| compound | space group | case | theory | remark | mean atomic volume [Å³ per atom] | lab value |
|---|---|---|---|---|---|---|
| NiCo₃Si₈ | No. 12 | -1% biaxial strain in the (001) plane | GFN1-xTB (tight binding) | - | 13.8 | - |
| Cu₅In₃O₄ | No. 6 | at 6 GPa | PET-MAD-S 1.6 (machine-learned potential) | - | 13.7 | - |
| Zn₄MgO₅ | No. 186 | - | DFT (PBEsol) | - | 11.9 | - |
| Ru2CoNi | R-3m | -1.2% biaxial strain in the (11-20) plane | MACE-MPA-0 (machine-learned potential) | - | 12.4 | - |
| Ta₂S₅ | No. 139 | - | MACE-MPA-0 (machine-learned potential) | - | 34.6 | - |
| β-GaAlO₃ | - | - | SevenNet-0 (machine-learned potential) | - | 10.2 | - |
| niobium phosphide | No. 187 | - | DFT (PBE) | - | 16.0 | - |
| orthorhombic lanthanum cuprate | - | - | DFT (PBE) | - | 14.0 | volume 13.63 Å³/atom (diffraction) |
| rock-salt gallium phosphide | - | - | SevenNet-l3i5 (machine-learned potential) | - | 16.6 | GaP (F-43m): volume 20.24 Å³/atom (diffraction) |
| cubic Laves phase LaAl2 | Fd-3m | - | DFT (PBEsol) | - | 21.8 | - |
| Al₃Cu₂Ni | No. 164 | - | DFT (PBE) | - | 12.9 | - |
| orthorhombic yttrium chromite | - | - | MACE-MPA-0+D3(BJ) (machine-learned potential) | not the ground state | 11.3 | - |